{"compound": "SrCo2ThO6", "space_group": "P1, #1", "method": "time-dependent LDA", "main peak of electron energy loss by TDDFT [eV]": 31.5}
{"compound": "Ac2O3", "space_group": "P-3m1, #164", "method": "r2SCAN", "density [g/cm³]": 9.09, "cohesive energy [eV/atom]": 6.71, "measured": "density 9.19 g/cm³ (printed as specific gravity)"}
{"compound": "GeI2", "space_group": "R-3m", "method": "r2SCAN+D4", "energy of formation [eV per atom]": -0.30, "measured": "GeI2 (P-3m1): formation enthalpy -92 kJ/mol (298 K)"}
{"compound": "SnTe", "space_group": "Pnma, #62", "method": "r2SCAN+rVV10", "volume [Å³ per atom]": 32.2, "measured": "SnTe (Fm-3m): volume 31.55 Å³/atom (diffraction)"}